DFT results

With rSCAN, we obtain for Ga_{Ge} in tetragonal GeSi₄C₅ in I4̄, #82 (substitution level 1/4) (remark: doubtful: it includes the strain energy of another functional's geometry) a substitutional energy of 1.15 eV.
With PBE, we obtain for the (112̄0) surface plane of trigonal HfMoC in P3m1, #156 (film 4.7 angstroms in thickness) an average nearest-neighbor distance of 2.085 Å, a vertical distance between the film's topmost and bottommost nuclei of 3.133 Å and a minimum distance between any two atoms of 2.001 Å.
Calculations on Sr2CuWO6 in I4/m with PBE yield a highest spin moment of any atom of 0.585 μB. Experimentally, it has an ordered moment of 0.57 μB (for Cu, 3 K, high-flux neutron powder diffraction).
With PBE, we obtain for BaSr2Ti3O9 in P-3m1 a bulk modulus K of 168 GPa.
With LAK, we obtain for orthorhombic Hf₂TiN₃ in Immm, #71 a DOS near EF (about ±0.4 eV) of 0.374 states/eV per atom.
Calculations on a (001)-cut slab of ScN (thickness ~11 Å, Y replacing the outermost Sc atoms) with LDA yield a work function of 2.78 eV.
Calculations on monoclinic Ba₃SrPb₄ in Cm, #8 with PBE yield a volume of 41.2 Å³ per atom.
With PBE+D3(BJ), we obtain for the (010) surface of monoclinic Ga2S3 in Cc (13.1 Å film) a theoretical energy band gap of 1.78 eV. Experiment gives bulk Ga2S3 (Cc) a band gap of 3.2 eV.
Calculations on Sb substituting for Sn in half-Heusler HfNiSn in F-43m (1 in 8) with r2SCAN yield a theoretical largest gap near EF of 0.509 eV and a theoretical energy gap between occupied and unoccupied states of 0.000 eV. Experimentally, HfNiSn (F-43m) has a band gap of 0.49 eV (roughly, above 200 K, from the activation of conduction, on a single crystal).
With PBEsol, we obtain for the (100) surface of HfO2 in P42/nmc (8.9 Å film) a theoretical energy band gap of 3.26 eV. When bulk HfO2 (phase not stated) is measured, the band gap is 5.8 eV.
With LDA, we obtain for Bh CoPt in P-6m2 a DOS near EF (about ±0.2 eV) of 1.027 states/eV per atom, an average band velocity magnitude at EF of 3.596 10⁵ m/s, a DOS spin polarization near EF of -62.66 % and a highest spin moment of any atom of 1.815 μB. In the lab, CoPt (P4/mmm) shows an ordered moment of 1.7 μB (for Co, on a powder).
Calculations on the (0001) surface plane of α-Bi (film 15.5 angstroms in thickness) with LDA yield a work function of 4.24 eV. In the lab, Bi (R-3m) shows a work function of 4.22 eV (relatively uncertain value, photoemission).
With PBEsol, we obtain for Br_{S} in tetragonal Ta₄SeS in P4mm, #99 (substitution level 1/4) a DOS near EF (about ±0.4 eV) of 0.529 states/eV per atom.
With PBEsol+D3, we obtain for a sheet of InGaS2 in R3m (2 layers) (remark: doubtful) an IP of 5.69 eV.
Calculations on the (110) surface of vacancy-ordered double perovskite Cs2PtBr6 in Fm-3m (3.8 Å film) with PBEsol yield a γ_surf of 0.12 J m-2.
With PBE, we obtain for the (11-20) surface of ZrTi2NbN4 in R3m (7.7 Å film) (remark: doubtful: it includes the strain energy of another functional's geometry) a γ_surf of 2.44 J m-2.